First-principles data

## orthorhombic AlGaLiSc (Pmmm, No. 47)
PBEsol results
lowest zone-center optical phonon frequency (negative if imaginary): 139.4 cm⁻¹

## tetragonal ordered Hg₀.₈Zn₀.₂S (I-4m2, No. 119), +1% uniaxial strain along [100], other dimensions held
Stillinger-Weber (force field) results
lowest zone-center optical phonon frequency (negative if imaginary): 32.31 cm⁻¹

## Na2YSbO4 (P2/m)
r2SCAN results
lowest zone-center optical phonon frequency (negative if imaginary): -207.2 cm⁻¹
orientationally averaged electronic relative permittivity εr,∞: 4.456
directionally averaged long-wavelength refractive index: 2.111

## orthorhombic HfBa₂O₄ (Pbam, No. 55)
SevenNet-l3i5 (machine-learned potential) results
lowest zone-center optical phonon frequency (negative if imaginary): -68.85 cm⁻¹

## tetragonal GaNi₂CaSi (I4mm, No. 107)
PBEsol results
lowest zone-center optical phonon frequency (negative if imaginary): 120.4 cm⁻¹
300 K lattice-scattering resistivity in the basal plane: 14.52 μΩ-cm
phonon-limited resistivity along the c axis at 300 K: 16.24 μΩ-cm
electron-phonon coupling strength λ: 0.357
electron mean free path at 300 K: 7.216 nm

## trigonal AgYSe₂ (P-3m1, No. 164)
LDA results
lowest zone-center optical phonon frequency (negative if imaginary): 57.93 cm⁻¹

## rhombohedral W₂GaCuO₆ (R3, No. 146), -0.8% biaxial strain in the (0001) plane
PBEsol results
lowest zone-center optical phonon frequency (negative if imaginary): -145.6 cm⁻¹

## MgY2Ag (P4/mmm)
PBEsol results
lowest zone-center optical phonon frequency (negative if imaginary): 91.70 cm⁻¹

## rhombohedral ordered Cd₀.₅Zn₀.₅Te (R3m, No. 160)
PBEsol results
lowest zone-center optical phonon frequency (negative if imaginary): 24.93 cm⁻¹
lattice thermal conductivity perpendicular to the c axis at 300 K: 4.471 W/m·K
experiment: Cd0.5Zn0.5Te (alloy, F-43m): thermal conductivity 2.473 W/(m K) (295 K, photopyroelectric diffusivity and effusivity)

## hexagonal AlTi₄N₂S (P-6m2, No. 187)
HSE12s results
lowest zone-center optical phonon frequency (negative if imaginary): 132.8 cm⁻¹

## orthorhombic ZrZn₂O₄ (Imma, No. 74)
SevenNet-0 (machine-learned potential) results
lowest zone-center optical phonon frequency (negative if imaginary): 49.13 cm⁻¹

## Be2SnSiAs4 (I-4)
PET-OMat-S (machine-learned potential) results
lowest zone-center optical phonon frequency (negative if imaginary): 93.48 cm⁻¹

## Cu3Au-type Ni₃Mn
PET-OMat-S (machine-learned potential) results
lowest zone-center optical phonon frequency (negative if imaginary): 211.3 cm⁻¹

## δ-Ni₃Nb, +0.8% biaxial strain in the (010) plane
PET-OMat-S (machine-learned potential) results
lowest zone-center optical phonon frequency (negative if imaginary): 126.1 cm⁻¹

## SrCu2Te2 (I4/mmm), +2.4% uniaxial strain along [100], other dimensions held
HSE12s+SOC results
lowest zone-center optical phonon frequency (negative if imaginary): 45.98 cm⁻¹

## monoclinic CuMgSe₂ (Cm, No. 8)
PBEsol results
lowest zone-center optical phonon frequency (negative if imaginary): 44.57 cm⁻¹